Computed values

At the DFT-r2SCAN level, Be4MoO3N2 (Pmn21) shows a V/N of 8 Å³/atom.

According to DFT-r2SCAN, CaHO2V (I4/mcm) has a V/N of 11 Å³/atom.

According to r²SCAN+U, double perovskite La2NiO6Pt has a V/N of 12 Å³/atom.

At the DFT-r2SCAN level, NNbSe (Pmmn) shows a V/N of 19 Å³/atom.

According to DFT-r2SCAN, Mn3TeO6 (P21/c) has a V/N of 11 Å³/atom. Experiment gives Mn3TeO6 (R-3) a volume of 12.11 Å³/atom (293 K, diffraction).

At the r²SCANh level, Mg2P2SnTe (I-4m2) shows a V/N of 27 Å³/atom.

At the r²SCAN+rVV10 level, β-KTe shows a V/N of 41 Å³/atom. Experiment gives it a volume of 42.70 Å³/atom (diffraction).

According to r²SCAN+D3, ClSeY (Pnma) has a V/N of 22 Å³/atom.

At the r²SCAN+U level, Co3Cr2F15 (C2/c) shows a V/N of 12 Å³/atom.

At the DFT-HSE06 level, Ba6Dy3GaO12 (P2/c) shows a V/N of 17 Å³/atom.

According to DFT-r2SCAN, AsIrY (Pnma) has a V/N of 19 Å³/atom.

According to r²SCAN+rVV10, SiP2 (P-42m) has a V/N of 18 Å³/atom. Experiment gives SiP2 (Pa-3) a volume of 15.36 Å³/atom (diffraction).

According to r²SCAN+rVV10, ClHfN (R-3m) has a V/N of 17 Å³/atom.

At the r²SCAN+rVV10 level, BiSc2Se3I3 (P21/m) shows a V/N of 33 Å³/atom.

At the r²SCAN+rVV10 level, KPb2S3Tl (P2_1/m) shows a V/N of 29 Å³/atom.

At the DFT-r2SCAN level, Al2GeNiO6 (R3) shows a V/N of 9 Å³/atom.

At the DFT-PBE level, WOs3 (P63/mmc) (no spin) shows a V/N of 15 Å³/atom.

At the DFT-r2SCAN level, CoCrMnSi (F-43m) shows a V/N of 12 Å³/atom.

At the DFT-r2SCAN level, B4Ir4Lu (P4_2/n) shows a V/N of 13 Å³/atom.

According to DFT-PBE, F6KNb (R3m) has a V/N of 30 Å³/atom. In the lab, F6KNb (P-4c2) shows a volume of 16.85 Å³/atom (diffraction).

According to DFT-r2SCAN, Cu2MgO4 (C2/c) has a V/N of 11 Å³/atom.

According to DFT-r2SCAN, CoFe3Lu2 (P6_3/mmc) has a V/N of 16 Å³/atom.

At the r²SCAN+U level, CMn2O4 (Cc) shows a V/N of 12 Å³/atom.

According to DFT-r2SCAN, RbAlH2 (Cmcm) has a V/N of 21 Å³/atom.

At the r²SCAN+rVV10 level, BeP2RuTi2 (Pmc2_1) shows a V/N of 13 Å³/atom.

According to DFT-PBE, L12 HfIr3 has a V/N of 16 Å³/atom. Experiment gives HfIr3 (Pm-3m) a volume of 15.13 Å³/atom (diffraction).

At the DFT-r2SCAN level, CoMnTe (F-43m) shows a V/N of 17 Å³/atom.

At the DFT-r2SCAN level, Cl31Cs7Th6 (R-3) shows a V/N of 31 Å³/atom.

According to DFT-PBE, BPt9 (P-31m) has a V/N of 15 Å³/atom.

According to r²SCANh, Li5TiP3 (C2/c) has a V/N of 17 Å³/atom.

At the DFT-PBE level, CsGaCl4 (P-421c) shows a V/N of 39 Å³/atom. Experimentally, CsGaCl4 (Pnma) has a volume of 31.91 Å³/atom (diffraction).

At the DFT-r2SCAN level, O4PY (Cmcm) shows a V/N of 12 Å³/atom. Experiment gives O4PY (I41/amd) a volume of 11.90 Å³/atom (diffraction).